DFT results

PBEsol predicts that Al3As2Sb in #156 has a volume of 25 Å³ per atom.

LDA predicts that the (100) surface of HfTiO4 in I-4m2 (7.8 Å film) has a valence band maximum below the vacuum level of 7.2 eV.

PBEsol gives a nanosheet of HfSe3Sn2Te3 an average nearest-neighbor distance of 2.760 angstrom, a vertical distance between the top and bottom atoms of 3.818 angstrom, an a-axis length of 3.766 angstrom, a b-axis lattice constant of 20.94 angstrom, a mean nearest-neighbour (NN) distance of selenium for a coordination number of 3 of 2.709 angstrom and a mean nearest-neighbour (NN) distance of tellurium for a coordination number of 3 of 2.919 angstrom.

r2SCAN gives the intermetallic Ni3Sn (100) surface in #59 (4.3 Å film) (remark: doubtful: it includes the strain energy of another functional's geometry) a specific surface energy of 1.6 J/m^2.

LDA gives the (0001) surface of beta-Sn3N4 in P63/m (3.4 Å film) a valence band maximum below the vacuum level of 6.4 eV. As measured, Sn3N4 (Fd-3m) has an ionisation energy of 5.9 eV (film).

RPBE gives a nanosheet of iron selenide in #129 (1 layer) (remark: doubtful: it includes the strain energy of another functional's geometry) a ΔE_f of -0.2 eV atom⁻¹.

PBEsol predicts that Ba3TaTi2O9 (barium tantalum titanium oxide) in #65 has an electronic DOS in a window of about ±0.4 eV centered on the Fermi energy of 0.189 states/eV per atom.

HSE06@PBE predicts that Mg3ZnS2Te2 in Cmm2 has a calculated largest gap near E_F of 2.251 eV and a calculated electronic gap between occupied and empty levels of 2.251 eV.

LDA gives a nanosheet of Sc2SeTe2 in #160 (2 layers) (remark: doubtful) a CBM depth below vacuum of 5.0 eV.

rev-vdW-DF2 predicts that a sheet of beta-MgCl2 in P-3m1 (3 layers) has an average nearest-neighbor distance of 2.507 angstrom, a vertical distance between the top and bottom atoms of 14.43 angstrom and a mean spacing of neighbouring layers of 5.839 angstrom.

PBEsol predicts that a neutral Hf-site vacancy in CHf2Sn MAX phase in #194 (32-atom cell, from the pure elements) has a ΔE_f of 4.1 eV.

PBE+D3(BJ) gives a nanosheet of Ga2InSSe2 in #8 (2 layers) (remark: doubtful) a CBM depth below vacuum of 4.2 eV.

PBE predicts that the GeSi3Sn2 (010) surface in #8 (8.2 Å film, hydrogen-capped) has a film thickness t between the outermost non-hydrogen atom centers of 6.489 angstrom and a closest contact distance among atoms other than hydrogen of 2.357 angstrom.

PBEsol predicts that a film, in (11-20) orientation, of palladium monotelluride (about 10 Å thick) has an electronic DOS in a window of about ±0.2 eV centered on the Fermi energy of 0.592 states/eV per atom.

r2SCAN gives the (010) surface of α-V2O5 in Pmmn (11.7 Å film) a specific surface energy of 0.8 J/m^2.

PBEsol gives the CsCl-type MnV (110) surface (10.2 Å film) (remark: doubtful: it includes the strain energy of another functional's geometry) a specific surface energy of 3.4 J/m^2.